{"formula": "YFe₂", "sg": "No. 194", "experiment": "YFe2 (Fd-3m): saturation moment per atom = 0.97 μB", "xc": "PBE", "net spin moment [Bohr magnetons per atom]": 0.97}
{"formula": "NbVMoO₈", "sg": "No. 8", "xc": "LDA+U", "reciprocal of the direction-averaged inverse hole effective mass [m_e]": 2.112}
{"formula": "WMoSe₄", "case": "two-dimensional (2D) nanosheet", "xc": "GFN1-xTB (tight binding)", "average two-dimensional elastic modulus E2D [N/m]": 90.13}
{"formula": "Fe₂Co₃Ni₃", "sg": "No. 99", "xc": "EAM (force field)", "incompressibility [GPa]": 160}
{"formula": "InGa₂P₃", "sg": "No. 156", "xc": "PET-OMat-S (machine-learned potential)", "mean atomic volume [A^3/atom]": 22.7}
{"formula": "HfVS₄", "case": "two-dimensional (2D) nanosheet, -1.6% in-plane uniaxial strain perpendicular to the shortest lattice vector", "xc": "PBE", "cell length a [Å]": 3.465, "b lattice parameter [Å]": 5.905, "mean nearest-neighbour distance [Å]": 2.426, "geometric thickness (center to center of the outermost atoms) [Å]": 2.974, "shortest center-to-vertex distance in the Hf coordination polyhedron [Å]": 2.513, "distance from Hf to its farthest first-shell neighbor [Å]": 2.517}
{"formula": "Cs₃TiF₇", "sg": "No. 127", "xc": "r2SCAN", "calculated electronic band gap [eV]": 3.44}
{"formula": "Te2MoO9", "sg": "Cmmm", "xc": "PBEsol", "formation energy from the elements [eV/atom]": -1.24}
{"formula": "fluorite-type MgF₂", "case": "at 8 GPa", "experiment": "MgF2 (P42/mnm) at ambient pressure: volume = 10.73 Å³/atom (diffraction)", "xc": "PBE+D4", "mean atomic volume [A^3/atom]": 9.8}
{"formula": "BaCaZr₂O₆", "sg": "No. 123", "xc": "LAK", "remark": "doubtful: it includes the strain energy of another functional's geometry", "total-energy difference E − E_Amm2 [meV per atom]": 21.49}
{"formula": "rutile GeO2", "sg": "P42/mnm", "case": "+1.6% uniaxial strain along [100]", "experiment": "unstrained GeO2 (rutile-type, P42/mnm): highest zone-centre phonon = 873 cm⁻¹ (300 K, micro-Raman spectroscopy)", "xc": "PBEsol", "remark": "without LO-TO splitting", "ω_max(Γ) [cm⁻¹]": 809}
{"formula": "CdZnGe₂O₆", "sg": "No. 146", "xc": "SevenNet-l3i5 (machine-learned potential)", "incompressibility [GPa]": 110}
{"formula": "BeMnPCl", "sg": "No. 8", "xc": "rev-vdW-DF2", "cell length a [Å]": 14.95, "b lattice parameter [Å]": 3.654, "unit-cell parameter c [Å]": 6.169, "density ρ [g/cm3]": 2.798, "mean nearest-neighbour distance [Å]": 2.224, "conventional unit-cell parameter β [°]": 113.3}
{"formula": "In3GaO6", "sg": "R3", "case": "+1.6% biaxial strain in the (10-10) plane", "xc": "PBEsol", "unit-cell parameter c [Å]": 14.46, "density ρ [g/cm3]": 6.968, "mean nearest-neighbour distance [Å]": 2.058, "shortest center-to-vertex distance in the In coordination polyhedron [Å]": 2.116, "distance from In to its farthest first-shell neighbor [Å]": 2.318, "out-of-plane strain normal to (101̄0) [%]": -1.393}
{"formula": "TiTaC2", "sg": "R-3m", "xc": "PBEsol", "mean density of states in a window of roughly ±0.2 eV centred on EF [states/eV per atom]": 0.294, "mean Fermi velocity ⟨vF⟩ [10⁵ m/s]": 6.832}
{"formula": "Cd₂Bi₂S₄IBr", "sg": "No. 8", "case": "+2.4% (001) biaxial strain", "xc": "r2SCAN", "electron effective mass [m_e]": 0.35}
{"formula": "Sn₃Ge₃N₈", "sg": "No. 6", "case": "+0.75% (001) biaxial strain", "xc": "PBEsol", "remark": "doubtful", "reciprocal of the direction-averaged inverse hole effective mass [m_e]": 2.849}
{"formula": "LaScO₃", "sg": "No. 140", "xc": "SevenNet-0 (machine-learned potential)", "remark": "without LO-TO splitting", "ω_max(Γ) [cm⁻¹]": 709}
{"formula": "In6Sb5N", "sg": "P31m", "xc": "PBEsol", "mean atomic volume [A^3/atom]": 30.4}
{"formula": "GaAl₂B₃N₆", "sg": "No. 8", "xc": "PBE0@PBE", "calculated electronic band gap [eV]": 3.60}
{"formula": "Ta₃CN₂", "sg": "No. 38", "xc": "PBEsol", "cell length a [Å]": 2.912, "b lattice parameter [Å]": 9.153, "unit-cell parameter c [Å]": 5.170, "density ρ [g/cm3]": 14.05, "mean nearest-neighbour distance [Å]": 2.087, "shortest center-to-vertex distance in the C coordination polyhedron [Å]": 2.074}
{"formula": "Ta₂NbSi₆", "sg": "No. 21", "case": "+3% (001) biaxial strain, out-of-plane dimension fixed", "xc": "TPSS", "mean density of states in a window of roughly ±0.2 eV centred on EF [states/eV per atom]": 0.349}
{"formula": "wüstite (FeO)", "case": "+2.4% (111) biaxial strain, out-of-plane dimension fixed", "xc": "LDA", "net spin moment [Bohr magnetons per atom]": 2.00}
{"formula": "cubic Laves phase ZrZn₂", "experiment": "volume = 16.86 Å³/atom (diffraction)", "xc": "r2SCAN", "mean atomic volume [A^3/atom]": 16.5}
{"formula": "trirutile CoSb₂O₆", "xc": "PBE+U", "net spin moment [Bohr magnetons per atom]": 0.33}
{"formula": "CeNO₄", "sg": "No. 141", "xc": "SevenNet-l3i5 (machine-learned potential)", "elastic stiffness coefficient c44 [GPa]": 44.96, "isotropic Poisson ratio (VRH)": 0.375, "polycrystalline longitudinal sound velocity [km s⁻¹]": 5.245, "S-wave velocity of the polycrystalline material [km s⁻¹]": 2.345, "θD^el [K]": 344.1}
{"formula": "Li2RbBiI6", "sg": "Fm-3m", "xc": "PBEsol", "mean atomic volume [A^3/atom]": 51.7}
{"formula": "O3-LiCoO₂", "case": "+3% strain applied along the [0001] axis", "xc": "LDA", "strain-induced change in total energy [meV per atom]": 4.191, "tension-positive uniaxial stress [GPa]": 5.868}
{"formula": "Pb₂BiTaO₆", "sg": "No. 25", "xc": "LDA", "remark": "doubtful: it includes the strain energy of another functional's geometry", "formation energy from the elements [eV/atom]": -1.92}
{"formula": "HfSi₃O₈", "sg": "No. 5", "xc": "PBE", "density ρ [g/cm3]": 2.954, "mean nearest-neighbour distance [Å]": 1.654, "cell length a [Å]": 7.533, "b lattice parameter [Å]": 7.673, "unit-cell parameter c [Å]": 7.600, "conventional unit-cell parameter β [°]": 90.04}
{"formula": "ScZnAlO₄", "sg": "No. 160", "case": "+2% (0001) biaxial strain, out-of-plane dimension fixed", "xc": "PET-OMAD-S (machine-learned potential)", "remark": "without LO-TO splitting", "ω_max(Γ) [cm⁻¹]": 663}
{"formula": "magnesite (MgCO3)", "sg": "R-3c", "case": "+2% biaxial strain in the (0001) plane", "xc": "optB88-vdW", "strain-induced change in total energy [meV per atom]": 6.534, "average of the two in-plane principal stresses (tension taken as positive) [GPa]": 5.294}